Simulation summary

Crystal; Symmetry; Case; experiment; Functional; Remark; Calculated electronic band gap [eV]
orthorhombic GeS; -; +5.4% shear, axes [100] and [010]; unstrained GeS (Pnma): band gap 1.6 eV; PBEsol0; -; 2.30
SrLi2Au2Al2; R-3m; -; -; HSE06 hybrid DFT; -; 0.00
GaCrSe3; No. 11; ferromagnetically ordered; -; HSE06 hybrid DFT; -; 1.40
Ta2P3; No. 12; -; -; HSE06 hybrid DFT; -; 0.00
Pt2Hf2S6TeSe; No. 1; -; -; r2SCAN meta-GGA; -; 0.47
In4CoRu3La2; No. 115; -; -; GGA-PBEsol; -; 0.00
Zn8AlGa; C2/m; -1.5% biaxial strain in the (001) plane; -; HSE06 hybrid DFT; doubtful: it relaxed to a cell whose proportions differ from the given one's by over 8%; 0.00
Na2Se; No. 224; -; -; TM; -; 1.44
TiAgPtAl; I-4m2; on the lattice of TiCoPtAl; -; SOGGA11; -; 0.00
SbAl7As8; No. 25; -; -; HSE06 hybrid DFT; -; 0.00
C3H6N8; No. 2; -; -; HSE06+D3(BJ); -; 5.31
ZnBa2O3; No. 71; -1% uniaxial strain parallel to [100]; -; PBEsol+D3(BJ); -; 0.93
Zr4PSe5; No. 12; +2.4% equibiaxial strain in (001), other strain components zero; -; HSE06 hybrid DFT; -; 0.00
chalcopyrite InAgS2; No. 122; +0.75% isotropic strain within the (001) plane; unstrained InAgS2 (I-42d): band gap 1.87 eV (300 K); GGA-PBEsol; -; 0.24
BiOF; No. 156; -; BiOF (P4/nmm): band gap 3.6 eV (approximate value); r²SCAN+D3(BJ); -; 2.00
CuSnO2; C2/m; -; -; GW (G₀W₀@r²SCAN); -; 2.35
beta-TeO2; -; +0.8% uniaxial strain parallel to [001]; unstrained TeO2 (Pbca): optical gap 3.7 eV (optical absorption); DD-r²SCANH; -; 4.11
SnZnCl6; No. 148; -; -; GLLB-SC; -; 3.67
KLaRu2O6; C2/m; -; -; HSE06 hybrid DFT; -; 1.99
Rh4Y3CeP4; No. 5; -; -; HSE06 hybrid DFT; -; 0.00
calcium ferrite-type CaAl2O4; Pnma; +3% biaxial strain in the (001) plane; -; rev-vdW-DF2; -; 5.04
C10H8Cl2F2N2Pt; No. 2; 1 GPa; -; rVV10; -; 2.18
Cd5V4O12; No. 15; -; -; HSE06 hybrid DFT; -; 1.55
AlAgMg2Se4; No. 121; -; -; r2SCAN meta-GGA; -; 2.36